DFT results

Within RPBE, Zr₂InC MAX phase is found to have a formation energy of -0.70 eV/atom.
Within LAK, Cr2GeC MAX phase in P63/mmc is found to have an elastic constant C33 of 236 GPa, an elastic constant C44 of 91.5 GPa and an elastic constant C66 of 88.4 GPa.
cubic Laves phase YFe₂ was studied in r2SCAN, where its volume equals 16.6 Å³/atom.
Experiment gives K2Se (Fm-3m) a = 7.691 Å (fluorite or antifluorite). Within r2SCANh, antifluorite potassium selenide in No. 225 is found to have a lattice constant a of 7.679 Å.
Within PBE, zirconium trichloride in No. 193 is found to have a magnetic moment of 0.00 μB/atom.
lithium lutetium fluoride in No. 88 was studied in BEEF-vdW, where its volume equals 12.2 Å³/atom.
As measured, FeGa3 (P42/mnm) has a = 6.253, c = 6.546 Å (1.5 K, neutron powder diffraction). iron trigallide in No. 136 was studied in revTPSS, where its lattice constant a equals 6.178 Å and its lattice constant c equals 6.420 Å.
diopside (calcium magnesium metasilicate) in No. 15 was studied in PBE0, where its electronic permittivity equals 2.77.
Experimentally, AlAs (F-43m) has a static permittivity of 10.06 (300 K, derived from the measured refractive index). Within r2SCAN, zinc-blende AlAs in F-43m is found to have a static dielectric constant of 10.1.
Experiment gives W (Im-3m) a = 3.165 Å (bcc, hydrogen annealed at 1400 C). Within RPBE, α-tungsten is found to have a lattice constant a of 3.197 Å.
When WSi2 (I4/mmm) is measured, the shear modulus is 204 GPa, the Young's modulus is 468 GPa, the Poisson's ratio is 0.15 (single crystal, ultrasonic pulse echo at room temperature), the C11 is 442.8 GPa, the C12 is 121.7 GPa and the C13 is 81 GPa. tetragonal tungsten disilicide in No. 139 was studied in rev-vdW-DF2, where its isotropic shear modulus equals 190 GPa, its isotropic Young's modulus equals 443 GPa, its isotropic Poisson's ratio equals 0.164, its elastic constant C11 equals 423 GPa, its elastic constant C12 equals 117 GPa and its elastic constant C13 equals 92.8 GPa.
Within r2SCANh, cobalt monoboride in No. 62 is found to have a spin moment of Co of 0.00 μB.
Within PBE, B1 ytterbium arsenide is found to have a magnetic moment of 0.00 μB/atom.
When CuInSe2 (I-42d) is measured, the volume is 24.29 Å³/atom (diffraction). chalcopyrite copper indium diselenide was studied in r2SCAN+D4, where its volume equals 24.3 Å³/atom.
Ti3SiC2 in P63/mmc was studied in PBEsol, where its formation energy equals -0.92 eV/atom.
Experimentally, LiFePO4 (Pnma) has a volume of 10.40 Å³/atom (293 K, diffraction). lithium iron phosphate in No. 62 was studied in r2SCANh, where its volume equals 10.2 Å³/atom.
Within RPBE, spherocobaltite (cobalt carbonate) (remark: in its own antiferromagnetic order) is found to have a magnetic moment of 0.00 μB/atom.
CsCeCdSe₃ in No. 63 was studied in r2SCANh, where its spin moment of Ce equals 1.02 μB.
chalcopyrite copper iron sulfide was studied in r2SCAN+D4 (remark: with PBEsol+U's ε∞), where its highest phonon at Γ with LO-TO splitting equals 390 cm⁻¹.
In the lab, LiNiPO4 (Pnma) shows a volume of 9.81 Å³/atom (diffraction). olivine-type lithium nickel phosphate was studied in vdW-DF-cx, where its volume equals 9.7 Å³/atom.
cesium carbonate in No. 14 (on the r2SCAN structure) was studied in diffusion Monte Carlo, where its cohesive energy equals 4.84 eV per atom.
As measured, YbSe (Fm-3m) has a band gap of 1.35 eV (lower end of a quoted experimental range). rock-salt ytterbium monoselenide in No. 225 was studied in r2SCAN+rVV10, corrected for spin-orbit coupling, where its calculated band gap equals 0.00 eV.
Experiment gives Li2CdGeS4 (Pmn21) a band gap of 3.05 eV (powder, diffuse reflectance). Li₂CdGeS₄ in No. 31 was studied in r2SCAN+D4, where its calculated least direct gap equals 2.87 eV.
Measurements on LiF (Fm-3m) find a = 4.02 Å (X-ray diffraction). rock-salt lithium fluoride was studied in PBE+D3, where its lattice constant a equals 4.000 Å.
Hg₇InS₆Cl₅ in No. 2 was studied in HSE06, where its formation energy equals -0.56 eV/atom.
In the lab, Ni2TiIn (Fm-3m) shows a formation enthalpy of -114 kJ/mol (298 K, direct reaction calorimetry). Within r2SCAN, Ni2TiIn in Fm-3m is found to have a formation energy of -0.37 eV/atom.
osmium tetroxide in No. 15 was studied in r2SCAN+rVV10, where its lattice constant a equals 9.172 Å, its lattice constant b equals 4.332 Å, its lattice constant c equals 8.329 Å and its cell angle β equals 116.58 degrees.
Experiment gives InAs (F-43m) a C44 of 39.5 GPa (single crystal, 293 K, ultrasonic). zinc-blende indium arsenide was studied in RPBE, where its elastic constant C33 equals 65.4 GPa, its elastic constant C44 equals 32.1 GPa and its elastic constant C66 equals 32.1 GPa.
Experimentally, NaSi3BO8 (P-1) has a = 7.839, b = 12.373, c = 6.807 Å (triclinic feldspar, B ordered in T1o, single crystal, 300 K, C-1 setting, single-crystal X-ray diffraction, on the paper's own axes). NaSi₃BO₈ in No. 2 was studied in BLYP, where its lattice constant a equals 6.925 Å, its lattice constant b equals 7.353 Å, its lattice constant c equals 7.579 Å, its cell angle α equals 114.84 degrees, its cell angle β equals 100.96 degrees and its cell angle γ equals 106.80 degrees.
When Ta4AlC3 (P63/mmc) is measured, the volume is 12.64 Å³/atom (293 K, diffraction). Within r2SCAN0, Ta₄AlC₃ MAX phase is found to have a volume of 12.5 Å³/atom.
Within OFR2, osmium digermanide in No. 12 is found to have a volume of 15.5 Å³/atom.
Experiment gives BeBr2 (Ibam) a = 5.569, b = 10.405, c = 5.543 Å (diffraction, on the paper's own axes). BeBr2 in Ibam was studied in revTPSS (remark: it relaxed far from the starting structure), where its lattice constant a equals 7.120 Å, its lattice constant b equals 12.978 Å and its lattice constant c equals 5.589 Å.